Calculated properties

compound; symmetry; system; theory; remark; result; measured
Hf2N5Nb3; No. 139; -; LDA; -; E_form -1.96 eV per atom; -
YAlS3; R-3c; -; HSE06@PBE; -; calculated Eg (direct) 2.393 eV; -
N2VW; No. 25; +1.6% biaxial strain in the (001) plane; PBE; -; mean atomic volume 9.8 A^3/atom; -
β-trisilicon tetranitride; -; +0.75% biaxial strain in the (11-20) plane; MACE-MPA-0 (machine-learned potential); -; mean atomic volume 10.7 A^3/atom; unstrained Si3N4 (P63/m): volume = 10.39 Å³/atom (150 K, diffraction)
ordered Zr0.5Ti0.5O2; No. 11; -1.5% biaxial strain in the (100) plane; PBE; -; "energy relative to the unstrained structure 5.275 meV per atom; average in-plane stress (tensile positive) -5.059 GPa"; -
O6SnSr2Ti; No. 25; -; optB86b-vdW; doubtful; average electron effective mass 1.15 m_0; -
B4FeNi3; No. 6; +1.8% shear strain between [010] and [001]; PBEsol; -; calculated E_gap 0.00 eV; -
Ti4CrFe2Ir; R3m; -; PBE; -; E_form -0.47 eV per atom; -